DFT-PBE run on NbBe2 (Fd-3m) finished: mass per unit volume = 5.29 g/cm^3, energy above the convex hull of competing phases = 21 meV/atom, cohesive energy Ec = 5.00 eV/atom, density of states at the Fermi level = 0.57 per eV per atom [measured: density = 5.279 g/cm³ (X-ray density)]
DD-r²SCANH run on KMgH3 (Pm-3m) finished: calculated electronic band gap = 5.1 eV
DFT-PBE run on RbGd2F7 (Cmmm) finished: maximum magnetic moment on an individual atom = 6.80 μB, magnetic polarization J = 0.00 T, E(lowest non-FM order) − E(FM) = -1 meV per magnetic atom
DFT (r2SCAN) run on Cu3FePdO8 (C2) finished: volume = 10 Å³/atom
hybrid DFT (HSE06) run on CsMgH3 (R-3m) finished: calculated smallest direct gap = 3.66 eV
DFT (r2SCAN) run on CaFe2O5 (Pmmn) finished: total magnetic moment per atom = 0.0 Bohr magnetons per atom
DFT (r2SCAN) run on Th3Ni3Bi4 (I-43d) finished: heat of formation = -0.7 eV/atom
DFT (r2SCAN) run on MnFeO3 (I4/m) finished: volume = 12 Å³/atom
DFT-PBE run on SrPtBi (Pnma) finished: total magnetic moment per atom = 0.0 Bohr magnetons per atom
hybrid DFT (HSE06) run on Hf3N3SeCl (R-3m) finished: calculated smallest direct gap = 3.01 eV
DFT (r2SCAN) run on KTlTe (P63/mmc) finished: calculated electronic band gap = 1.5 eV
r²SCAN+D4 run on Mo3S4Br4 (R3m) finished: volume = 23 Å³/atom
rev-vdW-DF2 run on K3AuO (Pm-3m) finished: mass per unit volume = 3.84 g/cm^3, energy above the convex hull of competing phases = -3 meV/atom
DFT (r2SCAN) run on Ba2BeP2 (Ibam) finished: mass per unit volume = 4.27 g/cm^3, energy above the convex hull of competing phases = -13 meV/atom, cohesive energy Ec = 3.99 eV/atom
DFT (r2SCAN) run on Cu2ThO4 (I41/a) finished: calculated smallest direct gap = 1.21 eV
hybrid DFT (HSE06) run on CuTeCl (P4122) finished: calculated smallest direct gap = 1.88 eV [measured: CuTeCl (I41/amd): optical gap = 1.4 eV (single crystal, 298 K, spectral reflectance)]
DFT (r2SCAN) run on Li3VO4 (Cmcm) finished: heat of formation = -2.5 eV/atom
the RPA on the volume (on PBEsol's orbitals) run on rock-salt RbBr finished: V_RPA = 40.22 Å³/atom [measured: volume = 40.65 Å³/atom (diffraction)]
DFT (r2SCAN) run on KMn4AsSe3 (Cmcm) finished: volume = 27 Å³/atom
hybrid DFT (HSE06) run on PbHfO3 (Pnma) finished: calculated smallest direct gap = 3.39 eV [measured: PbHfO3 (perovskite, Pbam): band gap = 3.4 eV (optical measurement)]
DFT (r2SCAN) run on WRu2B (Cmcm) finished: total magnetic moment per atom = 0.0 Bohr magnetons per atom
DFT-PBE run on Cs3LiBS4 (P-1) finished: total magnetic moment per atom = 0.0 Bohr magnetons per atom
hybrid DFT (HSE06) run on NaGaSe2 (I-42d) finished: calculated smallest direct gap = 2.81 eV
DFT (r2SCAN) run on NaCoGeO4 (Cmc21) finished: total magnetic moment per atom = 0.0 Bohr magnetons per atom